{"compound": "A15 V₃Ge", "space_group": "Pm3̄n", "method": "revPBE+D3", "elastic constant C33 [GPa]": 282, "elastic constant C44 [GPa]": 63.3, "elastic constant C66 [GPa]": 63.3, "expt.": "C44 69.8 GPa (at room temperature, by ultrasonic pulses, on a single crystal)"}
{"compound": "sylvite (KCl)", "method": "r2SCANh", "static permittivity": 5, "expt.": "static permittivity 4.84 (tabulated)"}
{"compound": "Sr(NO3)2", "space_group": "Pa-3", "method": "r2SCAN", "energy of formation [eV/atom]": -1.2, "expt.": "formation enthalpy -978.2 kJ/mol (298 K)"}
{"compound": "geikielite (MgTiO3)", "space_group": "R-3", "method": "HSE06", "computed band gap [eV]": 5.4, "expt.": "band gap 3.7 eV (geikielite)"}
{"compound": "AlZrNi₂", "space_group": "Fm3̄m", "method": "AM05", "lattice constant a [Å]": 6.053, "expt.": "a = 6.123 Å (Cu2MnAl type)"}
{"compound": "orthorhombic PdS2", "space_group": "Pbca", "method": "LAK", "volume [Å³/atom]": 21, "expt.": "volume 18.99 Å³/atom (diffraction)"}
{"compound": "rock-salt ZrN", "space_group": "Fm-3m", "method": "revTPSS", "energy of formation [eV/atom]": -1.9, "expt.": "formation enthalpy -87 kcal/mol (298 K)"}
{"compound": "Nd4InSbS9", "space_group": "P43212", "method": "RPBE", "volume [Å³/atom]": 26, "expt.": "volume 23.53 Å³/atom (293 K, diffraction)"}